| crystal | space group | case | method | remark | result | lab value |
|---|---|---|---|---|---|---|
| anatase HfO2 | I41/amd | - | MACE-MPA-0+D3(BJ) (machine-learned potential) | - | E_form -3.76 eV atom⁻¹ | HfO2 (phase not stated): formation enthalpy = -1136 kJ/mol |
| Ta | Im-3m | - | DFT (LDA) | - | V/N 17.3 Å^3/atom | volume = 18.06 Å³/atom (diffraction) |
| GaBAsP | R3m | - | r2SCAN+rVV10 | - | directionally averaged hole effective mass (harmonic mean) 0.220 m₀ | - |
| Ba2GaVO6 | Fm-3m | - | PBE+U | - | V/N 12.7 Å^3/atom | - |
| normal spinel Mg2TiO4 | - | on the lattice of Fe2TiO4 | hybrid DFT (HSE06) | - | calculated VBM–CBM gap 6.32 eV | - |
| BiNbSe4 | Cmmm | - | DFT-PBEsol | - | a 9.288 Å; lattice parameter b 9.352 Å; c lattice constant 3.793 Å; volumetric mass density 6.227 g/cm^3; average nearest-neighbor distance ⟨d_NN⟩ 2.601 Å | - |
| Zn4S2SeTe | P3m1 | P3m1 order with 30% unlike pairs | DFT-PBE | - | E_form -0.65 eV atom⁻¹ | - |
| LiCu2CrO3 | P42/mnm | - | PBE+U | - | total magnetic moment per atom 0.43 μB/atom | - |
| Sb2S3 | - | two-dimensional (2D) nanosheet, +2.4% biaxial strain in its plane | DFT-PBEsol | - | calculated VBM–CBM gap 1.07 eV | - |
| AlNbO4 | Cmmm | +2.4% biaxial strain in the (010) plane, other dimensions held | GW (G0W0@PBE) | - | calculated minimum vertical band gap 2.855 eV | - |
| In2NSb | P3m1 | - | DFT-PBE | - | near-Fermi-level density of states (DOS, window half-width ≈ 0.2 eV) 0.383 states/eV per atom; mean carrier speed at the Fermi energy 4.837 10⁵ m/s | - |
| fcc Co | - | - | DFT-PBEsol | - | elastic constant C12 194.8 GPa; elastic constant C44 164.1 GPa; maximum atom-resolved spin moment 1.584 μB; Poisson's ratio (Hill) 0.293; v_L (polycrystal) 6.461 km/s; transverse elastic wave velocity in the polycrystal 3.497 km/s | C12 = 160 GPa (298 K), C44 = 92 GPa (298 K), Poisson's ratio = 0.337 (β (fcc), 298 K); Co (P63/mmc): longitudinal speed of sound = 5.732 km/s, transverse speed of sound = 3.049 km/s (298 K); Co (cubic close-packed (fcc), nanocrystalline, Fm-3m): ordered moment = 1.8 μB (film, 21.6 nm, for Co, 300 K, SQUID magnetometry) |
| Hf2GeSiO8 | Cmm2 | +1.8% shear strain between [001] and [100] | GLLB-SC | - | electron effective mass m* 0.60 m₀ | - |
| triclinic CuWO4 | P-1 | - | hybrid DFT (HSE06) | - | total magnetic moment per atom 0.17 μB/atom | - |
| Sc2In2YN5 | Imm2 | - | DFT (LDA) | doubtful | directionally averaged hole effective mass (harmonic mean) 0.356 m₀ | - |
| Al2NbSbO8 | Cm | - | r2SCAN+D3(BJ) | doubtful | directionally averaged hole effective mass (harmonic mean) 3.725 m₀ | - |